First-principles data

Crystal & Symmetry & Case & Theory & Result & measured \\
\hline
orthorhombic LiClO₄ & Pnma & - & PBE0 & lattice constant a 8.670 Å; lattice constant b 6.936 Å; lattice constant c 4.890 Å & a = 8.657, b = 6.913, c = 4.832 Å (diffraction, on the paper's own axes) \\
palmierite-type Sr₃P₂O₈ & - & - & HSEsol & bulk modulus 100 GPa & bulk modulus = 89.5 GPa (powder, room-temperature synchrotron XRD in multianvil press to 20 GPa) \\
Ba5Nb4O15 & P-3m1 & - & PBE+D3 & formation energy -3.00 eV/atom & - \\
L12 IrMn₃ & Pm3̄m & - & DFT (PBEsol) & volume 11.9 Å³/atom & - \\
rhombohedral SnP₂S₆ & R3 & - & LAK & formation energy -0.35 eV/atom & - \\
rock-salt AgBr & Fm-3m & on the r2SCAN structure & r2SCANh & theoretical least direct gap 3.86 eV & AgBr (phase not stated): smallest direct gap = 4.44 eV (4.2 K, exciton peak plus binding energy, optical absorption) \\
orthorhombic Sn₃HgCs₂Se₈ & P2₁2₁2₁ & - & HSE06, corrected for spin-orbit coupling & formation energy -0.70 eV/atom & - \\
alpha-Mn₂O₃ & Pbca & - & MS2 & formation energy -1.91 eV/atom & formation enthalpy = -958 kJ/mol (orthorhombic) \\